C7H6CuIN4 (C2): theory against experiment

Volume
- calculated, r2SCAN+rVV10: 11.87 Å³/atom
- expt.: 12.37 Å³/atom (200 K, diffraction)